| Formula | Symmetry | System | Theory | Remark | net magnetic moment μ [μB/atom] | lab value |
|---|---|---|---|---|---|---|
| MnAu2Ga | Fm-3m | lattice fixed to that of MnCu2Ga | DFT (r2SCAN) | - | 0.94 | - |
| Na2CoSnO4 | P2/m | - | optB86b-vdW | - | 0.38 | - |
| CoAuCu | P3m1 | +3% biaxial (11-20) strain at constant perpendicular cell length | DFT-LDA | - | 0.56 | - |
| MnPbSeTe | Pmn21 | - | r²SCAN+rVV10 | not the ground state | 1.25 | - |
| Ti2AuAg3 | P4mm | on the lattice of Sc2AuAg3 | hybrid DFT (HSE06) | - | 0.34 | - |
| Ag2CoBr4 | I-42m | - | BEEF-vdW | - | 0.43 | - |
| Heusler Fe2MnGa | - | - | r²SCAN+rVV10 | not the ground state | 1.96 | - |
| VCo2Al | Fm-3m | - | SCAN+rVV10 | - | 0.50 | saturation moment per atom = 0.4875 μB |
| Sr6AlFeO2 | Fm-3m | -1.5% uniaxial strain along [111], other dimensions held | DFT (r2SCAN) | - | 0.12 | - |
| RbCrSe2 | I-4m2 | - | DFT (PBEsol) | - | 0.75 | - |
| NaMnO2 | P2/c | - | hybrid DFT (HSE06) | - | 0.00 | - |
| CsNaMoCl6 | P312 | biaxial ε_∥ = +1.2%, (0001) plane | DFT (r2SCAN) | - | 0.22 | - |
| PbRuTeO6 | P312 | P = 5 GPa | CAM-B3LYP | - | 0.22 | - |
| Cu3Ni | Fm-3m | lattice fixed to that of Cu3Al | MS2 | - | 0.00 | - |
| YCo2SiAs | I4mm | - | DFT (PBEsol) | - | 0.15 | - |
| IrRuNi2Si2 | P4mm | - | TPSS | - | 0.12 | - |
| PbFeO3 | Pm-3m | - | hybrid DFT (HSE06) | - | 0.80 | - |
| GdPd2In | Fm-3m | biaxial ε_∥ = +1%, (001) plane | DFT (PBEsol) | - | 1.79 | - |
| AgCo4Sn | F-43m | - | PBEsol+SOC | - | 0.97 | - |
| Hf3Co6Al2In | Immm | - | vdW-DF | - | 0.25 | - |
| MnPdNi2 | P4/mmm | - | hybrid DFT (HSE06) | doubtful: it relaxed to a cell whose proportions differ from the given one's by over 8% | 1.50 | - |
| Fe3CoSn8 | P422 | - | BLYP | not the ground state | 0.47 | - |
| CuPtF6 | R-3 | uniaxial [0001] strain of -2% | DFT (PBEsol) | - | 0.12 | - |
| triiron silicide (Fe3Si) | I4/mmm | - | MVS | - | 1.71 | Fe3Si (Fm-3m): saturation moment per atom = 1.2 μB (saturation magnetization) |